Simulation summary

| crystal | space group | case | measured | method | remark | result |
|---|---|---|---|---|---|---|
| Pb2SiTeSe3 | #11 | - | - | GGA-PBEsol | - | E_form -0.4 eV per atom |
| Sc6ZnS2 | #189 | - | - | r²SCAN | - | density of states N(E) averaged over approximately E_F ± 0.2 eV 1.234 states/eV per atom |
| K2NiF4-type Ca2SiO4 | #139 | at 16 GPa | - | r²SCAN | - | electron band mass 0.58 m_e |
| MoMg6 | #225 | - | - | r²SCAN | - | E_form 0.3 eV per atom |
| L10 CoPt | #123 | -0.75% biaxial strain in the (001) plane | - | OFR2 | doubtful | strain energy 1.883 meV atom⁻¹ |
| W3Ru3AgAl | Pmm2 | - | - | HSE | - | density of states N(E) averaged over approximately E_F ± 0.2 eV 0.611 states/eV per atom |
| NbCo3Al2 | #123 | - | - | SevenNet-0 (machine-learned potential) | - | compression modulus 197 GPa |
| Li3TaO4 | #31 | - | - | HSE06+BSE | - | binding energy of the first direct exciton 1.713 eV; lowest optically allowed excitonic transition energy 5.655 eV; BSE refractive index at 589 nm 1.836 |
| Ba2AuNiSb2 | #187 | - | - | GGA-PBEsol | - | mean atomic volume 29 Å^3/atom |
| bcc V | - | +1.5% uniaxial strain along [111] | unstrained V (Im-3m): volume = 13.94 Å³/atom (diffraction) | DFT-LDA | - | mean atomic volume 13 Å^3/atom |
| Ag3TeS3F | #160 | - | - | r²SCAN | - | compression modulus 41 GPa |
| Ti3MoRu3Co | #99 | - | - | BLYP | - | density of states N(E) averaged over approximately E_F ± 0.2 eV 0.989 states/eV per atom |
| BaMgAg2V2O8 | P-3 | - | - | PBEsol+U | - | calculated bandgap energy 2.7 eV |
| MnGeO3 ilmenite | - | -0.5% biaxial strain in the (0001) plane | unstrained MnGeO3 (R-3): ordered moment = 4.6 μB (for Mn, 4.2 K, time-of-flight neutron powder diffraction) | PBEsol+U | - | maximum site-projected spin moment 4.607 μB |
| Mg2Y3 | #123 | at 4.5 GPa | - | r²SCAN | - | a-axis lattice constant 3.659 angstrom; unit-cell edge length c 19.71 angstrom; crystal density 3.970 g/cm³; avg. NN distance r_NN 3.225 angstrom; shortest Mg–neighbor distance in the first coordination shell 3.194 angstrom; largest Mg–ligand distance in the first coordination shell 3.201 angstrom |
| WIrCu4 | #216 | - | - | GGA-PBEsol | - | density of states N(E) averaged over approximately E_F ± 0.2 eV 0.600 states/eV per atom; G_VRH 106.7 GPa; isotropic Young's modulus in the Voigt–Reuss–Hill (VRH) scheme 280.8 GPa; C11 410.7 GPa; C12 174.3 GPa; C44 99.71 GPa |